First-principles data

Within PBE, the strontium hafnium titanium oxide Sr$_2$HfTiO$_6$ (No. 123) (10 GPa) is found to have an average electron effective mass of 0.63 m0. hexagonal Y$_2$O$_2$S ((11$\bar{2}$0) in-plane biaxial strain of +2%, no out-of-plane cell relaxation) was studied in PBE, where its average electron effective mass equals 0.69 m0. BiSrNO$_2$ (No. 140) was studied in r2SCAN (remark: doubtful), where its density of states within about 0.4 eV of the Fermi energy equals 0.293 states/eV per atom. CdSnGe$_2$N$_4$ (No. 8) was studied in PBEsol, where its mean atomic volume equals 13.5 Å3/atom. Within PBE+D3(BJ), LiNbO2 (P3m1) (at 6 GPa) is found to have a lattice constant a of 2.858 angstrom, a lattice parameter c of 21.07 angstrom, a ρ$_{calc}$ of 5.875 g/cm³, an average nearest-neighbor distance of 2.041 angstrom, a shortest center-to-vertex distance in the O coordination polyhedron of 1.909 angstrom and a longest O bond length in the first coordination shell of 2.145 angstrom. Within PBE, the hafnium oxide HfO$_2$ (No. 137) (remark: without LO-TO splitting) is found to have a highest optical phonon frequency at Γ of 659 cm-1. Experiment gives HfO2 (P21/c) a highest zone-centre phonon of 773 cm⁻¹ (Raman scattering). TlTaO4 (Cmc21) was studied in HSE06@PBE, where its calculated VBM–CBM gap equals 1.84 eV. Within r2SCAN, rock-salt ScN (No. 225) is found to have a mean atomic volume of 11.5 Å3/atom. Experiment gives it a volume of 10.94 Å³/atom (diffraction). NiCuAl$_3$ intermetallic (No. 164) was studied in EAM (force field), where its Voigt–Reuss–Hill shear modulus equals 10.36 GPa, its modulus of elasticity (Hill average) equals 29.90 GPa, its stiffness matrix element C11 equals 103.9 GPa, its stiffness matrix element C12 equals 98.12 GPa, its stiffness matrix element C13 equals 64.13 GPa and its stiffness matrix element C33 equals 126.6 GPa. Within LDA, InAg$_4$Cd$_2$Sn intermetallic (No. 166) is found to have a mean atomic volume of 18.7 Å3/atom. Within PBE+D3(BJ), BaZnAsI (Pmm2) is found to have a mean atomic volume of 37.9 Å3/atom. Within PBE+D3(BJ), Ru$_2$Cl$_5$Br (No. 38) (biaxial ε$_∥$ = -1.5%, (001) plane) is found to have a longest Br bond length in the first coordination shell of 2.481 angstrom and a strain along the (001) plane normal of 0.942 %. An atomically thin sheet of MoSSe was studied in PBEsol (remark: doubtful), where its ionization potential (IP) equals 6.05 eV. Within SevenNet-0 (machine-learned potential), the lanthanum yttrium vanadium oxide LaYV$_2$O$_6$ (No. 31) (remark: without LO-TO splitting) is found to have a highest optical phonon frequency at Γ of 668 cm-1. rock-salt YTe was studied in PBE, where its ρ$_{calc}$ equals 6.126 g/cm³, its average nearest-neighbor distance equals 3.084 angstrom, its lattice constant a equals 6.169 angstrom and its minimum pair distance r$_{min}$ around Y sites equals 3.084 angstrom. Experiment gives it a = 6.095 Å (NaCl type). Fe8Co7Ni (P4/mmm) (-1% biaxial strain in the (001) plane) was studied in PBE, where its maximum local spin moment equals 2.747 Bohr magnetons, its E(ε) − E(0) equals 1.319 meV atom⁻¹ and its average in-plane normal stress (+ tensile, − compressive) equals -1.508 GPa.